Simulation summary

Compound & Space group & System & Method & Calculated electronic band gap [eV] & experimental value \\
\hline
trigonal ZnMgPI & P3m1 & (11$\bar{2}$0) facet, 6.4 Å film & optB88-vdW & 1.74 & - \\
vacancy-ordered double perovskite HfK$_2$Cl$_6$ & - & - & GW (G0W0@PBE) & 6.88 & - \\
Nb$_2$PdSe$_3$S$_3$ & - & sheet & PW91 & 0.00 & - \\
cubic SnS$_2$ & Fd$\bar{3}$m & - & HSE06@PBE & 1.97 & SnS2 (2H polytype, hexagonal layered, P-3m1): band gap = 2.25 eV (single crystal, 300 K, FTIR optical absorption) \\
trigonal AlGa$_2$As$_3$ & P3m1 & (11$\bar{2}$0) facet, 6.1 Å film & HSE06@PBE & 0.94 & - \\
AuTi & - & (110) film, about 7 Å thick, with Pt for the outermost Au & PBE & 0.00 & - \\
InGa2SbAs2 & P3m1 & (11-20) surface, 8.6 Å film & LDA & 0.81 & - \\
tetragonal ordered Al$_{0.25}$In$_{0.5}$Ga$_{0.25}$N & P$\bar{4}$2m & - & PBE+D3 & 0.76 & - \\